Simulation summary

## Ba<sub>2</sub>BiVO<sub>6</sub> (Pm)
HSE06 results
magnetic moment: 0.08 μB per atom

## Sn<sub>8</sub>S<sub>2</sub>Se<sub>3</sub>Te<sub>3</sub> (Pmm2)
PBEsol results
remark: doubtful: it includes the strain energy of another functional's geometry
formation energy: -0.33 eV per atom

## InBP<sub>2</sub> (R3m)
MACE-MPA-0 (machine-learned potential) results
elastic constant C44: 23.89 GPa

## Co<sub>5</sub>Pd<sub>2</sub> (C2/m), +1.5% (100) biaxial strain
PBEsol results
longest distance from Co to its first shell of neighbours: 2.824 Å
strain normal to the (100) plane: -1.145 %

## gadolinium scandate (GdScO<sub>3</sub>) (Pnma), +3% biaxial (001) strain at constant perpendicular cell length
LAK results
magnetic moment: 1.40 μB per atom

## Co<sub>4</sub>Ni<sub>3</sub>Al<sub>7</sub> (P3m1)
SevenNet-l3i5 (machine-learned potential) results
volume: 12.9 Å³ per atom

## WMo<sub>3</sub>C<sub>4</sub> (P6<sub>3</sub>/mmc), +2.4% (0001) biaxial strain
PET-OMAD-S (machine-learned potential) results
volume: 10.6 Å³ per atom

## Ti<sub>2</sub>Cr<sub>2</sub>AlN<sub>3</sub> (P6<sub>3</sub>mc), -4.5% biaxial (0001) strain at constant perpendicular cell length
PBE results
mean distance to the nearest neighbour: 2.076 Å
shortest distance from Al to its first shell of neighbours: 2.643 Å
longest distance from Al to its first shell of neighbours: 2.851 Å

## 3C-silicon carbide (F-43m)
PBE results
mean electronic relative permittivity: 7.003
long-wavelength refractive index (mean over directions): 2.646
birefringence (extraordinary less ordinary index): 0.000
experiment: electronic permittivity = 6.52 (3C, index squared extrapolated to zero photon energy, refractive index extrapolation), refractive index = 2.65 (cubic, at 589 nm); SiC (α (4H or 6H)): size of the birefringence = 0.043 (single crystal, at 589 nm)

## hafnium nitride bromide (HfNBr), sheet, ε<sub>biax</sub> = +2% in plane
PBEsol results
remark: without LO-TO splitting
highest zone-center phonon: 632 cm⁻¹

## HgZn6O7 (C2/m)
MACE-MPA-0 (machine-learned potential) results
remark: without LO-TO splitting
highest zone-center phonon: 489 cm⁻¹

## TiReS<sub>3</sub>Se (P3m1), constrained to the WReS<sub>3</sub>Se lattice
PBE+D3(BJ) results
density of states within about 0.2 eV of the Fermi level: 0.637 states/eV per atom
spin polarisation near the Fermi level: 24.57 %
largest spin moment on one atom: 0.424 μB

## InGaPAs (Pmm2)
PBE0@PBE results
computed band gap: 1.65 eV

## yttrium niobate (YNbO<sub>4</sub>) (P-4m2)
PBE results
volume: 11.7 Å³ per atom
experiment: YNbO4 (C2/c): volume = 12.36 Å³/atom (diffraction)

## Mn<sub>2</sub>Fe<sub>3</sub>Pt<sub>4</sub>Ni<sub>3</sub> (Amm2)
PBE results
longest distance from Pt to its first shell of neighbours: 2.746 Å

## Mn4Ni3Pd (Im-3m), +2% biaxial strain in the (111) plane
SevenNet-0 (machine-learned potential) results
energy relative to the unstrained cell: 7.851 meV/atom
mean in-plane stress, positive in tension: 4.605 GPa

## Ga2AsSb (Pmm2)
PBEsol+D3(BJ) results
computed band gap: 0.00 eV
experiment: GaAs0.5Sb0.5 (alloy, F-43m): band gap = 0.81 eV

## vanadium pentasulfide (V<sub>2</sub>S<sub>5</sub>) (I4/mmm)
RPBE results
remark: doubtful: it includes the strain energy of another functional's geometry
formation energy: -0.28 eV per atom

## Co8Si3Ge (Pm), no spin
PBEsol results
lattice constant a: 4.841 Å
lattice constant b: 3.685 Å
lattice constant c: 7.028 Å
density: 8.322 g/cm³
mean distance to the nearest neighbour: 2.294 Å

## Ge<sub>3</sub>Si<sub>11</sub> (Imm2), P = 6 GPa
r2SCAN+rVV10 results
hole mass (harmonic mean over directions): 0.203 m_e

## InAl<sub>2</sub>Sb<sub>3</sub> (I-4m2)
PBE results
remark: doubtful: it includes the strain energy of another functional's geometry
formation energy: -0.15 eV per atom

## Na<sub>2</sub>AgCoO<sub>3</sub> (P-1)
PBE+U results
volume: 14.1 Å³ per atom

## RbMgHBr2 (Pmmm)
PBEsol results
lattice constant a: 3.856 Å
lattice constant b: 4.017 Å
lattice constant c: 7.728 Å
density: 3.754 g/cm³
mean distance to the nearest neighbour: 2.557 Å

## Li<sub>6</sub>CS (P-6m2), +1.5% (0001) biaxial strain
PBEsol results
density of states within about 0.2 eV of the Fermi level: 0.105 states/eV per atom
energy relative to the unstrained cell: 1.811 meV/atom
mean in-plane stress, positive in tension: 1.694 GPa

## cubic perovskite potassium tantalate, +1.6% (111) biaxial strain
PBEsol results
lattice constant a: 4.017 Å
density: 6.870 g/cm³
mean distance to the nearest neighbour: 2.170 Å
shortest distance from K to its first shell of neighbours: 2.813 Å
longest distance from K to its first shell of neighbours: 2.867 Å
strain normal to the (111) plane: -1.274 %
experiment: unstrained KTaO3 (Pm-3m): a = 3.989 Å (single crystal); unstrained KTaO3 (cubic perovskite, Pm-3m): density = 7.012 g/cm³

## LiCuB<sub>2</sub>C<sub>2</sub> (P-3m1)
HSE03 results
computed band gap: 1.34 eV

## Al<sub>4</sub>Se<sub>3</sub>S (P3m1)
LDA results
electron effective mass: 0.48 electron masses

## sodium sulfate-V, +3% (001) biaxial strain
RPBE results
electron effective mass: 0.54 electron masses

## LaSc<sub>2</sub>SbO<sub>6</sub> (R32)
MACE-MPA-0 (machine-learned potential) results
formation energy: -2.99 eV per atom

## Ca<sub>2</sub>ScVO<sub>6</sub> (I4/m), +1% (001) biaxial strain
SevenNet-0 (machine-learned potential) results
volume: 12.0 Å³ per atom

## MgZnO<sub>2</sub> (Imma)
LDA results
energy relative to the R-3m order: -2.103 meV/atom

## Ta2WCN2 (Pm), +1.2% uniaxial strain along [001]
optB88-vdW results
computed band gap: 0.00 eV